Calculated properties

r2SCAN meta-GGA run on cubic barium titanate, -1.5% uniaxial strain along [111] finished: mean atomic volume = 12.8 Å³ per atom; vs experiment: unstrained BaTiO3 (Pm-3m): volume = 12.87 Å³/atom (diffraction)
SevenNet-l3i5 (machine-learned potential) run on CrNbN2 (space group R-3m), at 15 GPa finished: mean atomic volume = 9.2 Å³ per atom
DFT (PBEsol) run on Ba2Fe4S3Se3 (space group Amm2) (remark: doubtful) finished: density of states within about 0.4 eV of the Fermi energy = 0.681 states/eV per atom
MACE-MPA-0 (machine-learned potential) run on B2 TiAu finished: elastic modulus C11 = 123.0 GPa, elastic modulus C12 = 124.0 GPa, elastic modulus C44 = 70.73 GPa
r2SCAN meta-GGA run on zincblende titanium monoantimonide finished: formation energy per atom = 0.14 eV per atom; vs experiment: TiSb (P63/mmc): formation enthalpy = -140.6 kJ/mol, or -0.7286 eV/atom (combustion calorimetry)
DFT (PBEsol) run on Ga5P2As3 (space group R3m) finished: calculated min. direct gap = 0.825 eV; vs experiment: GaAs0.6P0.4 (alloy, F-43m): band gap = 1.91 eV (300 K)
DFT (PBEsol) run on Cd3Zn3S5Se (space group P3m1), +2% uniaxial strain along [11-20] finished: mean transverse strain ε_trans = -0.667 %
SCAN run on B2 cesium bromide finished: calculated min. direct gap = 5.183 eV; vs experiment: band gap = 7.3 eV (CsCl type, mostly low-temperature values)
DFT-LDA run on TiB (titanium monoboride) (space group Pnma), +0.5% biaxial strain in the (001) plane finished: density of states within about 0.2 eV of the Fermi energy = 0.504 states/eV per atom, strain energy = 0.565 meV/atom, average in-plane normal stress (+ tensile, − compressive) = 2.811 GPa
SevenNet-0 (machine-learned potential) run on TiTaMo2 (space group Imm2) finished: formation energy per atom = -0.30 eV per atom
r²SCAN+D3(BJ) run on InGaS3 (space group R-3), -1.5% uniaxial strain along [0001] finished: strain energy = 1.686 meV/atom, σ_uniaxial (tensile > 0) = -1.797 GPa
MS2 run on Bi5SbSeTe8, two-dimensional (2D) nanosheet, +2% biaxial strain in its plane finished: electron affinity = 4.78 eV
DFT (PBEsol) run on LiNaTa2O6 (space group R3) (remark: doubtful) finished: hole eff. mass (directional harmonic avg.) = 2.601 m₀
r²SCAN+rVV10 run on CdInGaS4 (space group P222) finished: calculated min. direct gap = 1.955 eV; vs experiment: CdInGaS4 (phase not stated): smallest direct gap = 2.85 eV (single crystal, 77 K, optical absorption edge)
DFT (PBEsol) run on CoNiAl2 (space group Pmn21) finished: crystallographic density D_x = 5.723 g cm⁻³, average nearest-neighbor distance = 2.404 angstrom, length of lattice vector a = 2.720 angstrom, b-axis length = 6.199 angstrom, c = 5.905 angstrom, mean bond length between the Al site and its 8 nearest neighbours = 2.504 angstrom
PBEsol+D3(BJ) run on wurtzite GaAs (space group P63mc) finished: mean atomic volume = 22.4 Å³ per atom; vs experiment: GaAs (F-43m): volume = 22.59 Å³/atom (diffraction)
MACE-MPA-0 (machine-learned potential) run on Li4CoCuIn2 (space group R3m) finished: mean atomic volume = 15.6 Å³ per atom
SevenNet-0 (machine-learned potential) run on Cu3Ga2AlO6 (space group C2/m) finished: formation energy per atom = -1.61 eV per atom
DFT (PBE) run on Ru2Ni2Cd3B2 (space group P4/mmm) finished: length of lattice vector a = 9.066 angstrom, c = 2.904 angstrom
DFT (PBEsol) run on Sc2O3 (space group R-3c), +2% uniaxial strain along [0001], other dimensions held finished: strain energy = 3.265 meV/atom, σ_uniaxial (tensile > 0) = 4.968 GPa
PET-OMat-S (machine-learned potential) run on Cr2VWMn4 (space group R-3m) finished: bulk modulus B_0 = 219 GPa
PW91 run on Cd2SeTe (space group P3m1), +1.5% biaxial strain in the (0001) plane finished: calculated bandgap = 0.28 eV
PET-OMat-S (machine-learned potential) run on FeCo2Ni (space group C2/m), -1.5% uniaxial strain along [010] finished: mean atomic volume = 11.0 Å³ per atom
SevenNet-0 (machine-learned potential) run on NbMoN2 (space group P-6m2), -1% biaxial strain in the (0001) plane finished: strain energy = 3.318 meV/atom, average in-plane normal stress (+ tensile, − compressive) = -5.132 GPa
RPBE run on IrNi2Si6 (space group I4/mmm), at 4.5 GPa finished: density of states within about 0.2 eV of the Fermi energy = 0.176 states/eV per atom
DFT (PBEsol) run on K2TaVO6 (space group Amm2), -1.5% biaxial strain in the (001) plane (remark: doubtful) finished: hole eff. mass (directional harmonic avg.) = 1.674 m₀
HSE06 hybrid DFT run on HgGeSe2 (space group Pmn21), +2.4% biaxial strain in the (001) plane, other dimensions held finished: calculated min. direct gap = 1.030 eV
PET-OMat-S (machine-learned potential) run on Fe3Co5B4 (space group Amm2), +3% uniaxial strain along [010], other dimensions held finished: strain energy = 8.005 meV/atom, σ_uniaxial (tensile > 0) = 8.817 GPa
DFT (PBEsol) run on GeSi2N4 (space group P21/m), -1.6% uniaxial strain along [010] finished: length of lattice vector a = 7.768 angstrom, b-axis length = 2.917 angstrom, c = 7.799 angstrom, crystallographic density D_x = 3.998 g cm⁻³, average nearest-neighbor distance = 1.745 angstrom, shortest N–neighbor distance in the first coordination shell = 1.732 angstrom
r²SCAN+rVV10 run on InBPAs (space group R3m) finished: density of states within about 0.2 eV of the Fermi energy = 0.240 states/eV per atom, mean carrier speed at the Fermi energy = 7.754 10⁵ m/s
HSEsol run on Na4Mn4PAs3 (space group Pmm2), spins ferromagnetic finished: magnetic moment = 1.33 Bohr magnetons per atom
SCAN run on TaNbC2 (space group R-3m) finished: density of states within about 0.2 eV of the Fermi energy = 0.356 states/eV per atom